crystal, symmetry, case, functional, remark, result, measured
HfZrSnS6, "P3m1, #156", (0001)-plane biaxial strain: -1%, HSE06@PBE, -, calculated direct band gap 2.467 eV, -
Zn4Te3S, Cm, -, Stillinger-Weber (force field), -, volume per atom 26 A^3/atom, -
Mo3Cr3Si2, "R32, #155", +3% uniaxial strain parallel to [0001], DFT-PBEsol, -, lattice constant a 6.573 Å; cell parameter along the c axis 8.349 Å; crystallographic density Dx 7.972 g/cm^3; avg. NN distance rNN 2.412 Å; shortest Cr nearest-neighbour distance 2.353 Å; longest Cr bond length in the first coordination shell 2.938 Å, -
zinc-blende GaSb, F-43m, -, DFT (LDA), -, lattice constant a 6.059 Å; crystallographic density Dx 5.717 g/cm^3; avg. NN distance rNN 2.624 Å, "a = 6.095 Å (sphalerite, 298 K), density 5.6 g/cm³"
CaZnCl4, -, sheet, DFT-PBEsol, -, lattice constant a 3.763 Å; b lattice parameter 6.574 Å; avg. NN distance rNN 2.506 Å; thickness between the outermost atoms 2.833 Å, -
zinc-blende AlP, F-43m, +0.8% uniaxial strain along [110], DFT-PBE, -, mean electronic dielectric constant ε∞ 8.088; polarization-averaged long-wavelength refractive index 2.844, "unstrained AlP (F-43m): electronic permittivity 7.56, refractive index 2.97 (at the band-gap photon energy)"
CuMnSb, I-4m2, -, DFT-PBEsol, -, volume per atom 18 A^3/atom, -
MgO, Fm-3m, -, PBE+D3(BJ), -, mean electronic dielectric constant ε∞ 3.186; polarization-averaged long-wavelength refractive index 1.785; ne − no 0.000, "electronic permittivity 2.95 (rocksalt, single crystal, 295 K, infrared reflectance), refractive index 1.736 (fcc, at 589 nm)"
HgCd2Zn2S5, "R3m, #160", +3% biaxial (0001) strain at constant perpendicular cell length, Stillinger-Weber (force field), -, ΔE vs. the undeformed cell 22.64 meV/atom; average in-plane stress (σxx + σyy)/2 (tensile > 0) 5.037 GPa, -
W3Mo2Si10, C2/m, +3% uniaxial strain along [010], DFT-PBEsol, -, lattice constant a 12.31 Å; b lattice parameter 3.296 Å; cell parameter along the c axis 10.05 Å; crystallographic density Dx 8.344 g/cm^3; avg. NN distance rNN 2.584 Å; shortest W nearest-neighbour distance 2.609 Å, -
EuZnSn, "Immm, #71", same cell size and shape as EuZnGe, DFT-PBEsol, -, avg. NN distance rNN 2.634 Å; ⟨d⟩ from the Sn site to its 3 NNs 2.525 Å, -
Sb3Al4P4As3, R3m, -, MACE-MPA-0 (machine-learned potential), -, modulus of rigidity (Hill average) 16.45 GPa; Hill-averaged Young's modulus 43.78 GPa; Poisson's ratio (Voigt–Reuss–Hill average) 0.331; polycrystalline longitudinal sound velocity 4.154 km/s; vt (polycrystal) 2.090 km/s; Debye temperature ΘD from the average sound velocity 235.9 K, -
HZO, "P-4m2, #115", -, GW (G0W0 from PBE), -, calculated electronic band gap 5.9 eV, -
ZrWGe4, "P2, #3", (001)-plane biaxial strain: +1.5%, DFT-PBE, -, lattice constant a 6.974 Å; b lattice parameter 5.102 Å; cell parameter along the c axis 8.660 Å; crystallographic density Dx 9.144 g/cm^3; avg. NN distance rNN 2.698 Å; shortest W nearest-neighbour distance 2.684 Å, -
WHf2SiO8, "P3m1, #156", P = 8 GPa, DFT-PBEsol, -, volume per atom 24 A^3/atom, -
wurtzite boron phosphide, -, -, DFT (r2SCAN), -, volume per atom 12 A^3/atom, BP (F-43m): volume 11.77 Å³/atom (diffraction)
Cd2SSe, "P3m1, #156", -, DFT-PBEsol, -, volume per atom 26 A^3/atom, -
InGa2PAs2, Imm2, -3% biaxial strain in the (001) plane, rSCAN, -, electron effective mass m* 0.07 mₑ, -
Zn2GeSiN4, "Pc, #7", -, DFT-PBEsol, -, calculated electronic band gap 2.6 eV, -
Pb2ZrSnO6, "Pmm2, #25", -, revPBE, -, calculated direct band gap 2.300 eV, -
Bi2RuCoO6, P4/mmm, -, DFT (r2SCAN), -, density of states N(E) averaged over approximately EF ± 0.2 eV 0.475 states/eV per atom; near-EF spin polarization -71.24 %; highest spin magnetic moment among all atomic sites 2.385 Bohr magnetons, -
zinc-blende GaN, F-43m, +1.6% uniaxial strain along [001], Tersoff (force field), -, wavenumber of the lowest-lying optical phonon at the Brillouin zone centre (negative if imaginary) 781.6 1/cm, -
HfTiV2O8, "C222, #21", same cell size and shape as HfTiZr2O8, DFT (r2SCAN), -, net magnetization 0.2 μ_B/atom, -
Al2PAs, "P3m1, #156", -, PET-OMAD-S+D3(BJ) (machine-learned potential), -, modulus of rigidity (Hill average) 37.71 GPa; Hill-averaged Young's modulus 98.23 GPa; elastic constant C11 139.8 GPa; elastic constant C12 66.22 GPa; elastic constant C13 44.06 GPa; elastic constant C33 158.1 GPa, -
H2CdO2, -, "freestanding sheet, in-plane strain: +1%, biaxial", HSE06@PBE, -, calculated electronic band gap 3.9 eV, -
NbW2MoS8, "Pmm2, #25", (010)-plane biaxial strain: +2%, PBE+D3(BJ), -, volume per atom 18 A^3/atom, -
Nb3MoN4, "Pmm2, #25", +4.5% uniaxial strain parallel to [010], DFT-PBE, -, density of states N(E) averaged over approximately EF ± 0.2 eV 0.316 states/eV per atom, -
InAl7N8, P3m1, -2% biaxial strain in the (10-10) plane, revPBE, -, calculated electronic band gap 1.7 eV, -
beta-tridymite SiO2, P63/mmc, -3% uniaxial strain along [1-100], MACE-MPA-0 (machine-learned potential), -, volume per atom 17 A^3/atom, unstrained SiO2 (P63/mmc): volume 15.23 Å³/atom (diffraction)
KAg2NbS4, "I-42m, #121", -, DFT-PBE, -, crystallographic density Dx 3.802 g/cm^3; avg. NN distance rNN 2.479 Å; lattice constant a 6.636 Å; ⟨d⟩ from the Nb site to its 4 NNs 2.298 Å, -
WMoO4, "P-6m2, #187", -1% uniaxial strain parallel to [1-100], DFT (LDA), without LO-TO splitting, maximum zone-center phonon frequency (no LO-TO splitting) 751 1/cm, -
AgCl, Fm-3m, on the lattice of AgBr, GFN1-xTB (tight binding), -, calculated direct band gap 2.907 eV, "unstrained AgCl (Fm-3m): smallest direct gap 5.15 eV (single crystal, direct transition at zone centre)"